How well do first-principles methods describe C16H4F10N4 (P-1)?

Volume: calculated: r2SCAN+rVV10 10.3 Å³/atom; r2SCAN+D3(BJ) 10.57 Å³/atom; rVV10 10.56 Å³/atom; MACE-MPA-0+D3(BJ) (machine-learned potential) 10.69 Å³/atom | measured: 10.82 Å³/atom (100 K, diffraction)